NiZnAl (space group Imma, #74)
functional: hybrid DFT (HSE06)
volume: 14.9 Å³/atom

Bi2Se3 (space group P21/m), -3% biaxial strain in the (100) plane
functional: PET-MAD-S 1.6 (machine-learned potential)
volume: 31.0 Å³/atom
experiment: unstrained Bi2Se3 (R-3m): volume 28.38 Å³/atom (diffraction)